Calculated properties

[r2SCAN meta-GGA] Zr₂CS MAX phase: resistivity at 300 K = 16 μΩ cm [experiment: resistivity = 176 μΩ cm (211 MAX phase, hexagonal, ceramic, 99.2% dense, 293.15 K, four-probe)]
[HSE06 with spin–orbit coupling] tetragonal CsHF₂, n-type conduction: Seebeck coefficient at 600 K (doping 1e+18 per cm³) = -498 μV/K, Seebeck coefficient at 600 K (doping 1e+19 per cm³) = -302 μV/K, Seebeck coefficient at 600 K (doping 1e+20 per cm³) = -127 μV/K